DFT results

| Crystal | Symmetry | System | Theory | Remark | Result | experimental value |
|---|---|---|---|---|---|---|
| orthorhombic intermetallic FePtNi₂ | F222 | - | PET-OMat-S (machine-learned potential) | - | atomic volume 12 Å³/atom | - |
| tetragonal CuAgZnGeS₄ | I4̄ | - | PBEsol | - | formation energy from the elements -0.4 eV atom⁻¹ | - |
| Na2LiAg3C6 | R32 | - | LDA | - | formation energy from the elements 0.7 eV atom⁻¹ | - |
| rhombohedral LaBiRuAlO₆ | R3 | under an applied pressure of 6 GPa | PBEsol | - | atomic volume 11 Å³/atom | - |
| monoclinic Ba₅SeS₃Te | Cm | - | PBEsol | - | ΘD (elastic) 223.5 K | - |
| tetragonal Zr₄GeSi | I422 | under biaxial strain of -1.5% in the (100) plane | PBEsol | - | atomic volume 19 Å³/atom | - |
| tetragonal nickel palladium zinc arsenide NiPdZn₂As₂ | P4̄m2 | uniaxially strained by -1.5% along [100] | HSE06 | - | atomic volume 16 Å³/atom | - |
| B3 beryllium monosulfide | - | - | HSE06 | - | theoretical lowest direct bandgap 6.947 eV | - |
| HgZnSe2 | Cm | at 2 GPa | r2SCAN | - | atomic volume 25 Å³/atom | - |
| orthorhombic zirconium molybdenum carbide ZrMo₂C | Cmmm | - | HSEsol | - | theoretical VBM–CBM gap 0.0 eV | - |
| anatase-type zirconium(IV) oxide | I4₁/amd | under biaxial strain of +1.2% in the (110) plane | PBEsol | - | theoretical VBM–CBM gap 3.9 eV | unstrained ZrO2 (P21/c): band gap 5.5 eV |
| tetragonal intermetallic HfZrInGa | P4mm | - | PBEsol | - | bulk modulus 112 GPa | - |
| rhombohedral gallium aluminum nitride GaAl₃N₄ | R3̄m | under biaxial strain of -2% in the (0001) plane | TM | - | atomic volume 8 Å³/atom | - |
| monoclinic TeSe₂ | C2 | uniaxially strained by -2% along [010] | PET-OMat-S+D3(BJ) (machine-learned potential) | doubtful: it relaxed to a cell whose proportions differ from the given one's by over 8%; without LO-TO splitting | highest Γ-point phonon frequency 180 1/cm | - |
| rhombohedral GeCdZn₅Se₇ | R3m | - | LDA | - | mh* (harmonic average over directions) 0.354 m_0 | - |
| monoclinic CsRbOsO₂F₄ | Cm | +3% (001) biaxial strain, out-of-plane dimension fixed | PBEsol | without LO-TO splitting | highest Γ-point phonon frequency 927 1/cm | - |
| SrAsH | P21/m | -0.8% biaxial strain in the (010) plane | PBEsol | - | lowest zone-center optical phonon frequency (negative if imaginary) 60.57 1/cm | - |
| tetragonal strontium mercury phosphide Sr₂HgP₂ | I4/mmm | - | BLYP | - | atomic volume 33 Å³/atom | - |
| orthorhombic magnesium tin sulfide MgSnS₃ | Pnma | - | r2SCAN | - | atomic volume 21 Å³/atom | - |
| C54 TiGe2 | Fddd | - | WC | - | electronic DOS in a window of about ±0.2 eV centered on the Fermi energy 0.368 states/eV per atom | - |
| orthorhombic titanium nickel germanide TiNiGe | Pnma | under biaxial strain of -0.75% in the (001) plane | PET-OMat-S+D3(BJ) (machine-learned potential) | - | atomic volume 13 Å³/atom | - |
| trigonal gold chromium oxide Au₂CrO₂ | P3̄m1 | under biaxial strain of +1% in the (0001) plane | PBEsol | doubtful | electronic DOS in a window of about ±0.2 eV centered on the Fermi energy 0.474 states/eV per atom | - |
| Ta3MoSi2C2 | P3m1 | on the lattice of Ta3MoGa2C2 | rev-vdW-DF2 | - | theoretical VBM–CBM gap 0.0 eV | - |
| monoclinic intermetallic AgAl₃ | C2/c | - | r2SCAN+SOC | - | atomic volume 16 Å³/atom | - |
| orthorhombic magnesium tantalum nitride Mg₂TaN₃ | Cmc2₁ | - | PBEsol | - | average high-frequency dielectric constant 5.328; directionally averaged long-wavelength refractive index 2.308 | - |
| rhombohedral intermetallic BaAgIn₂ | R3m | - | HSE06 | - | atomic volume 32 Å³/atom | - |
| cubic intermetallic MgNbOsGa | F4̄3m | - | PBEsol | - | formation energy from the elements -0.2 eV atom⁻¹ | - |
| tetragonal hafnium nickel silicide HfNi₂Si₂ | I4/mmm | under uniaxial strain of +2% in the [001] direction, other dimensions fixed | r2SCAN | - | mean nearest-neighbor separation 2.387 angstrom; shortest center-to-vertex distance in the Hf coordination polyhedron 2.879 angstrom; maximum first-shell Hf–neighbour separation r_max 3.080 angstrom | - |
| RuPdSi | F-43m | - | PET-OMat-S (machine-learned potential) | - | lowest zone-center optical phonon frequency (negative if imaginary) 212.3 1/cm | - |
| Sc3AuIn2Al3 | P-62m | - | r2SCAN | - | electronic DOS in a window of about ±0.2 eV centered on the Fermi energy 0.410 states/eV per atom | - |
| cubic strontium thallium tantalum oxide Sr₂TlTaO₆ | Fm3̄m | - | HSE06 | - | electron band mass 0.37 m_0 | - |
| orthorhombic yttrium nickel germanide YNi₄Ge | Cmmm | - | r2SCAN | - | unit-cell parameter a 5.001 angstrom; unit-cell parameter b 8.302 angstrom; lattice parameter c 3.967 angstrom; mass density 7.993 g/cc; mean nearest-neighbor separation 2.477 angstrom; mean Ge–neighbor distance (8 nearest neighbors) 2.418 angstrom | - |